First-principles data

Calculations on CdGa₂Bi₂ intermetallic (space group Cmmm) with MACE-MPA-0 (machine-learned potential) yield a mean atomic volume of 27.6 Å³ per atom.

Calculations on Ge₅Si₉ (space group R3m) (+1.5% equibiaxial strain in (101̄0)) with PBE yield a strain energy of 5.258 meV atom⁻¹ and a ⟨σ∥⟩ (tension positive) of 2.551 GPa.

Measurements on TaIr3 (Pm-3m) find a volume of 14.67 Å³/atom (diffraction). With PBE, we obtain for L12 TaIr₃ (space group Pm3̄m) a mean atomic volume of 15.1 Å³ per atom.

With HSE06@PBE, we obtain for ZrSi₅N₈ (space group Pm) (-1.5% equibiaxial strain in (010)) a calculated minimum direct band gap of 4.348 eV.